First-principles data

Crystal  Space group  Case  Method  Remark  Result  measured
SiGe  Ama2  +1.6% uniaxial strain along [100]  GFN1-xTB (tight binding)  -  min. optical phonon freq. at Γ (imag. as negative) 59.58 cm^-1  -
delta-titanium dihydride  Fm-3m  -  LAK  -  DOS within ~0.2 eV of E_F 0.557 states/eV per atom; average electron speed at the Fermi level 1.956 10⁵ m/s; ħω_p (directional average) 2.869 eV; ⟨ρλ⟩ (orientational average) 11.28 10⁻¹⁶ Ω m²  -
lithium iron arsenide  P4/nmm  spins alternating (100) planes  DFT-PBE  -  net spin moment 0.00 μ_B/atom  -
SiGeO4  I4_1md  -  DFT-PBEsol  -  min. optical phonon freq. at Γ (imag. as negative) 183.1 cm^-1  -
NaGaSSe  -  ultrathin sheet, on the lattice of InGaSSe  PBE+SOC  doubtful  work function 7.34 eV  -
AgInPBr  P2/m  at 3 GPa  DFT-PBEsol  -  lattice parameter a 6.771 Å; unit cell dimension b 3.838 Å; c-axis length 9.599 Å; ρ 6.671 g/cm^3; average nearest-neighbor distance 2.628 Å; shortest Br nearest-neighbour distance 2.730 Å  -
hafnium titanium niobium nitride Hf2Ti2NbN5  Imm2  -  MACE-MPA-0 (machine-learned potential)  -  V/N 10.8 Å³/atom  -
tantalum niobium carbide TaNb7C8  Fmm2  -  MACE-MPA-0 (machine-learned potential)  -  V/N 11.8 Å³/atom  -
SnCdSeTe  R3m  on the lattice of SnGeSeTe  DFT (LDA)  -  min. optical phonon freq. at Γ (imag. as negative) 67.78 cm^-1  -
ReMoSe4  -  sheet  DFT (r2SCAN)  -  work function 4.42 eV  -
tungsten molybdenum oxide WMoO6  P42_12  -  DFT (r2SCAN)  -  electron effective mass m* 0.25 m_e  -
SnSi2CGe2  Imm2  -  DFT (r2SCAN)  -  lattice parameter a 3.801 Å; unit cell dimension b 11.21 Å; c-axis length 5.371 Å; ρ 4.819 g/cm^3; average nearest-neighbor distance 2.117 Å  -
copper manganese oxide CuMnO2  P-1  at 10 GPa  DFT-PBEsol  -  lattice parameter a 2.785 Å; unit cell dimension b 2.910 Å; c-axis length 5.845 Å; ρ 6.066 g/cm^3; average nearest-neighbor distance 1.827 Å; shortest O nearest-neighbour distance 1.808 Å  CuMnO2 (crednerite, C2/m) at ambient pressure: density = 5.49 g/cm³ (calculated from cell); CuMnO2 (triclinic distorted delafossite, C-1 setting, P-1): a = 5.575, b = 2.88, c = 5.893 Å (2 K, neutron powder diffraction, on the paper's own axes)
cadmium(II) iodide  -  ultrathin sheet  DFT (LDA)  -  harmonic average of the effective mass of holes over crystal directions 0.650 m_e  -
Au5Sn intermetallic  R32  -  PET-OMat-S (machine-learned potential)  -  E_form -0.06 eV per atom  formation enthalpy = -34.8 kJ/mol, or -0.0601 eV/atom (ζ′, hcp)
Mg2Pb  Fm-3m  -  PET-OMat-S (machine-learned potential)  -  B_0 32 GPa  bulk modulus = 38.6 GPa (Voigt average from measured stiffnesses)
Li2W2O7  P-1  +2% biaxial strain in the (001) plane  DFT (r2SCAN)  -  longest O bond length in the first coordination shell 2.157 Å; perpendicular strain ε_⊥ along the (001) normal -1.965 %  -
SrLi4CTe  R3m  -  DFT-PBE  -  E_form -0.21 eV per atom  -
GaS  -  sheet, +2.4% biaxial strain in its plane  DFT (r2SCAN)  -  strain energy per atom 10.80 meV atom⁻¹; avg. in-plane σ_2D (tension > 0) 2.549 N/m  -
Ga2Al2P3As  Pm  +1.2% biaxial strain in the (100) plane  DFT-PBEsol  -  electron effective mass m* 0.36 m_e  -
yttrium gallium nitride YGa3N4  Pm-3m  on the lattice of YSc3N4  PET-OMAD-S (machine-learned potential)  -  isotropic shear modulus μ (Hill approximation) 95.21 GPa; E_Hill 226.5 GPa; C11 200.4 GPa; C12 82.01 GPa; C44 130.9 GPa  -
GaB7N8  Imm2  -  r²SCAN+D3(BJ)  -  lattice parameter a 2.578 Å; unit cell dimension b 26.57 Å; c-axis length 4.546 Å; ρ 2.745 g/cm^3; average nearest-neighbor distance 1.477 Å  -
Pd2AuAg intermetallic  C2/m  -  DFT-PBE  -  DOS(E_F) 0.571 states/eV per atom; average electron speed at the Fermi level 5.290 10⁵ m/s; isotropic shear modulus μ (Hill approximation) 45.84 GPa; E_Hill 124.1 GPa; polycrystalline Poisson's ratio ν (Hill average) 0.353; polycrystalline longitudinal elastic wave velocity v_l 3.938 km s⁻¹  -
SrCaPI  Pmm2  -  PBE+D3(BJ)  -  electron effective mass m* 0.32 m_e  -
Sn3S4Se2  P3m1  +3.6% biaxial strain in the (0001) plane  HSE06@PBE  -  computed band gap E_g 1.14 eV  -
NbMo2CrN4  P2/m  -  DFT-PBE  -  net spin moment 0.08 μ_B/atom  -
indium gallium aluminum nitride In3Ga2AlN6  P3m1  -  PET-OMat-S+D3(BJ) (machine-learned potential)  -  E_form -0.39 eV per atom  -
magnesium cadmium zinc oxide Mg2CdZn3O6  Cm  -1.5% uniaxial strain along [001]  r²SCAN+D3(BJ)  -  average high-frequency dielectric constant 3.876; zero-frequency electronic refractive index (directional average) 1.969  -
Fe2Co3Pd3 intermetallic  Fmmm  -  DFT-PBEsol  -  computed band gap E_g 0.00 eV  -
indium copper gallium oxide InCuGa2O4  P-6m2  -  DFT-PBE  without LO-TO splitting  top zone-centre optical mode 681 cm^-1  -
Al4N2AsSb  P-42m  -  DFT-PBEsol  -  DOS within ~0.2 eV of E_F 0.271 states/eV per atom  -
RePt2Ni intermetallic  P4/mmm  on the lattice of FePt2Ni  DFT-PBEsol  doubtful  average electron speed at the Fermi level 3.192 10⁵ m/s  -